DFT results

CsTaS3 [#186] | r²SCAN | cell length a 7.417 angstrom | c-axis lattice parameter 6.040 angstrom | ρ_calc 4.733 g cm⁻³ | mean nearest-neighbor separation 2.593 angstrom | average distance between S and its 2 nearest neighbours 2.491 angstrom
ordered GeS0.5Se0.5 [#8] | GW (G0W0 from PBE) (remark: doubtful: the step to a band edge, which was taken from another method's bands, may not hold here) | theoretical band-gap energy 0.20 eV [experiment: GeS0.5Se0.5 (alloy, Pnma): band gap = 1.28 eV (optical absorption)]
MoS2, atomically thin sheet, parallel-stacked bilayer with S in the hollow position | HSE | theoretical Eg (direct) 2.317 eV
Ti2Mo2CN3 [#156] | GGA-PBE | cell length a 2.889 angstrom | c-axis lattice parameter 11.17 angstrom | ρ_calc 7.028 g cm⁻³ | mean nearest-neighbor separation 2.160 angstrom | average distance between Ti and its 6 nearest neighbours 2.166 angstrom
ordered In0.5Al0.5As [#26] | vdW-DF-C09 | conduction-band effective mass 0.06 mₑ
NbMoSe4 [#187] | PBE+D3(BJ) | mean atomic volume 20.3 Å³ per atom
alpha-WO3 [#129] | r²SCAN | cell length a 5.300 angstrom | c-axis lattice parameter 3.969 angstrom | ρ_calc 6.904 g cm⁻³ | mean nearest-neighbor separation 1.817 angstrom | average distance between W and its 5 nearest neighbours 1.863 angstrom [experiment: a = 5.25, c = 3.915 Å (tetragonal, above 700 °C); WO3 (α): density = 7.29 g/cm³ (theoretical (X-ray) density)]
CsLu2CAs [P4mm] | HSEsol | theoretical band-gap energy 1.26 eV
Cd2ZnHgS2Se2 [#156], superlattice with a 3 + 3 repeat | GGA-PBE | formation energy -0.53 eV atom⁻¹
Ga4P2SbAs [Cm], 1 + 1 superlattice | GFN1-xTB (tight binding) | mean atomic volume 24.3 Å³ per atom
FeCo2 [#187] | WC | theoretical band-gap energy 0.00 eV
ZrSeTe, atomically thin sheet, parallel-stacked bilayer, Se on top of Zr | LDA+SOC (remark: doubtful) | E_vac − EF 5.16 eV
Co2Pt3Ni3 [#47] | GGA-PBE | density of states within about 0.4 eV of the Fermi energy 1.320 states/eV per atom | spin polarization near EF -56.11 % | largest atomic spin magnetic moment 1.871 μB
ScGaIn2O6 [P-6m2], 1 + 1 superlattice | SevenNet-l3i5+D3(BJ) (machine-learned potential) | G_VRH 62.15 GPa | E_VRH 164.8 GPa | Γ-point frequency of the computational cell's topmost phonon branch 626.4 cm⁻¹ | Poisson's ratio (Voigt–Reuss–Hill average) 0.326 | vL (polycrystal) 6.388 km s⁻¹ | transverse sound velocity vt of the polycrystalline aggregate 3.247 km s⁻¹
FeBr2, atomically thin sheet | rev-vdW-DF2 | cell length a 3.670 angstrom | mean nearest-neighbor separation 2.602 angstrom | out-of-plane distance between the outermost atoms 3.021 angstrom
PtAu [P-6m2] | AM05 | density of states within about 0.4 eV of the Fermi energy 0.593 states/eV per atom
chalcopyrite AgGaSe2 | SevenNet-0 (machine-learned potential) | mean atomic volume 25.8 Å³ per atom [experiment: volume = 24.26 Å³/atom (diffraction)]
WSe2, sheet, two layers, parallel, Se over Se | HSE06@PBE | EA 3.30 eV
SnSe2, sheet, two layers, turned 180°, Se over Se | r2SCAN+D3(BJ) | bilayer E_bind per unit area 0.167 J m⁻²
Ni2Cu2AlIn [#156], superlattice with a 1 + 1 repeat | RPBE (remark: doubtful: it includes the strain energy of another functional's geometry) | formation energy 0.12 eV atom⁻¹
ZnSiS3 [Cc] | GGA-PBEsol | formation energy -0.67 eV atom⁻¹
MgZnSn2Se4 [#6], superlattice with a 2 + 2 repeat | GGA-PBE | hole effective mass (harmonic mean over directions) 0.503 mₑ
InGaSTe, sheet | HSE | theoretical Eg (direct) 2.357 eV
BiSbSeTe2, sheet, two layers, turned 180°, Te over Se | HSE | theoretical Eg (direct) 0.808 eV
Al2GaP3 [#156] | GGA-PBEsol | conduction-band effective mass 0.33 mₑ
AlInGa2N2As2 [#6], superlattice with a 1 + 1 repeat | GGA-PBE | average distance between In and its 3 nearest neighbours 2.361 angstrom | average distance between Al and its 3 nearest neighbours 2.029 angstrom
InScSTe2, atomically thin sheet, parallel-stacked bilayer, S on top of In | PBE+D3(BJ) | cell length a 4.053 angstrom | mean nearest-neighbor separation 2.750 angstrom | out-of-plane distance between the outermost atoms 16.02 angstrom | centre-to-centre interlayer spacing 9.480 angstrom
ordered Cd0.5Zn0.5Se [#115] | GGA-PBE | conduction-band effective mass 0.07 mₑ
cubic SrCl2 | DFT-LDA | bulk elastic modulus 45 GPa [experiment: bulk modulus = 33.5 GPa (fluorite, single crystal, 300 K, adiabatic, Hill average from single-crystal elastic constants, ultrasonic pulse)]
FeWSi2 [#38] | GGA-PBEsol | mean atomic volume 13.0 Å³ per atom
Li2TaNbO6 [#146], superlattice with a 1 + 1 repeat | GGA-PBEsol | hole effective mass (harmonic mean over directions) 2.086 mₑ
CsSnI2Br [#47] | PET-OMat-S (machine-learned potential) | mean atomic volume 45.8 Å³ per atom